Simulation summary

* Rb2La3AsS4 [R-3m]: HSE06 calculated minimum direct energy gap 2.06 eV
* AlBN2 [Pna21]: r2SCAN ΔEf -1.27 eV/atom
* ZrNaCsF6 [F-43m, No. 216]: HSE06 calculated minimum direct energy gap 9.20 eV
* Cs2MnO3 [Imma]: r2SCAN+U ΔEf -1.74 eV/atom
* cubic SrCsCl3: r2SCAN0 volume per atom 36.3 Å^3/atom
* Lu2Cr3O12 [P1]: r2SCAN+U volume per atom 17.4 Å^3/atom
* Co2Na5S4Br [I4mm, No. 107]: r2SCAN ΔEf -1.12 eV/atom
* InI2Br [C2/m, No. 12]: r2SCAN+rVV10 calculated minimum direct energy gap 2.33 eV
* MoVO5 [P4/n, No. 85]: r2SCAN+U largest local moment 0.37 Bohr magnetons, lowest energy among non-FM spin configurations, referenced to FM -29 meV per magnetic atom; vs experimental value: ordered moment 0.41 μB (for V, 2 K, neutron powder diffraction)
* MoPdP8 [P-31c]: a learned potential, on a structure that the potential relaxed and DFT didn't MLIP-relaxed volume (no DFT relaxation) 15.14 Å^3/atom, MLFF formation energy E_form of the MLFF-optimised structure without DFT re-optimisation -0.331 eV/atom, MLIP energy above competing phases (MLIP-relaxed structure, no DFT relaxation) 7 meV/atom
* ThGeTe [I4/mmm]: r2SCAN bulk modulus B 78 GPa
* MgHfN2 [I41/amd]: DD-r2SCANH with spin-orbit coupling smallest vertical gap relative to the band gap Eg, both from DD-r2SCANH 0.00 eV
* Th3Y4Te12 [Cm, No. 8]: r2SCAN+rVV10 crystallographic density Dx 6.10 g/cm3, cohesive energy 5.00 eV/atom
* Ti2La3N5Cl2 [I4/mmm, No. 139]: r2SCAN crystallographic density Dx 5.61 g/cm3, formation energy with respect to competing phases -92 meV/atom, cohesive energy 6.04 eV/atom
* LaTeI [Pmmn, No. 59]: r2SCAN+D4 (remark: the crystal is unstable) energy required to release solid I 1.67 eV/atom
* Ti3Sc2C5 [C2/m, No. 12]: PBE crystallographic density Dx 4.39 g/cm3, formation energy with respect to competing phases 133 meV/atom, cohesive energy 6.89 eV/atom, total DOS at the Fermi energy 0.38 per eV per atom
* Tc3Li5O13 [P63, No. 173]: r2SCAN net spin moment 0.00 Bohr magnetons per atom
* Sn2AgRhLa [P4/nmm, No. 129]: r2SCAN crystallographic density Dx 8.41 g/cm3, cohesive energy 4.43 eV/atom, total DOS at the Fermi energy 0.459 per eV per atom
* Zn2Cu2PtGd [Imm2, No. 44]: the free ion's multiplets free-ion μ_eff of the f ion at room temperature 7.9 Bohr magnetons
* Pt2KTe3 [R-3m, No. 166]: HSE06 calculated band gap Eg 0.96 eV
* AuRbF2 [R-3m, No. 166]: r2SCAN crystallographic density Dx 5.15 g/cm3, cohesive energy 3.31 eV/atom
* Be14Cu3Zr2 [R3m, No. 160]: r2SCAN volume per atom 10.0 Å^3/atom
* Tl2ZnCrF6 [P4/mmm]: r2SCAN+U largest local moment 3.17 Bohr magnetons, Js 0.00 T, lowest energy among non-FM spin configurations, referenced to FM -8 meV per magnetic atom
* PbHg3Br5 [I4/mmm]: r2SCAN+rVV10 crystallographic density Dx 7.31 g/cm3, formation energy with respect to competing phases 46 meV/atom, cohesive energy 2.05 eV/atom